Calculated properties

When Ag1 Co1 Ir1 Ni1 in #25 (uniaxial strain ε = -1% along [010]) is calculated with PBEsol (remark: without LO-TO splitting), the highest phonon wavenumber at q = 0 (without LO–TO splitting) is 266 1/cm. When Mo1 Si6 V1 W1 in #42 is calculated with PBEsol, the lowest Γ-point phonon frequency excluding acoustic modes (imaginary reported as negative) is 147.4 1/cm, the λ_e-ph is 0.189 and the average distance an electron travels between collisions at 300 K is 10.77 nm. When defect stannite ZnGa2Se4 (in the unit cell of ZnAl2Se4) is calculated with LDA, the calculated E_g^dir is 0.977 eV. In experiments on unstrained ZnGa2Se4 (defective stannite, I-42m), the band gap is 2.44 eV (single crystal, 0 K, temperature-dependent optical absorption). When hexagonal-diamond Ge in #194 is calculated with optB88-vdW (remark: without LO-TO splitting), the highest phonon wavenumber at q = 0 (without LO–TO splitting) is 273 1/cm. Measurements on it find a highest zone-centre phonon of 299 cm⁻¹ (4-layer polytype, powder, Raman).